DFT results

cuprite-type silver oxide(111) slab, thickness t = 10.9 Å; HSE06; E_vac − E_VBM: 5.7 eV
bismuth antimonide (BiSb) in R3m, (11-20) surface, thickness t = 13.3 Å; rSCAN; E_vac − E_VBM: 4.6 eV
carbon (C), P_C defect in a sheet, 5.56% P doping; PBE; E_vac − E_VBM: 4.5 eV
Ga3SeS2, two-dimensional crystal; HSE06@PBE; E_vac − E_VBM: 6.4 eV
HZO (HfZrO4) in I41/a, (110) surface, thickness t = 7.1 Å; PBEsol; E_vac − E_VBM: 5.8 eV
CsLuS2(11-20) slab in R-3m, thickness t = 8.1 Å; HSE06@PBE; E_vac − E_VBM: 4.9 eV
Sc2Ge2S5 in P-3m1, sheet, 2 layers; rev-vdW-DF2; E_vac − E_VBM: 6.2 eV
HfSSe in Cm, two-dimensional crystal, 1 monolayer; HSE06@PBE; E_vac − E_VBM: 6.3 eV
InGaSe2 in R3m, two-dimensional crystal, 3L; PBE+D3 (remark: doubtful); E_vac − E_VBM: 5.2 eV
W3MoS8 in Cm, two-dimensional crystal, 1 monolayer; HSE06; E_vac − E_VBM: 6.2 eV
WS2 in P63/mmc, sheet, 1 layer; HSE06; E_vac − E_VBM: 6.0 eV; vs lab value: WS2 (R3m): ionisation energy = 5.74 eV (film, 1 layer)
GaAlN2 in P3m1, (11-20) surface, 6.3 Å film; PBE; E_vac − E_VBM: 5.8 eV
Cd2Zn3Se4Te(100) slab in Imm2, thickness t = 8.5 Å; PBE; E_vac − E_VBM: 5.5 eV
delta-GaSe in P63mc, sheet, 1 layer; PBE+D3(BJ); E_vac − E_VBM: 5.8 eV; vs lab value: GaSe (phase not stated): ionisation energy = 5.4 eV
La2GeBr2 in R-3m, two-dimensional crystal, 1 monolayer; BLYP+D3; E_vac − E_VBM: 4.4 eV
GeBi2Te4 in R-3m, two-dimensional crystal, 2L; rVV10; E_vac − E_VBM: 5.1 eV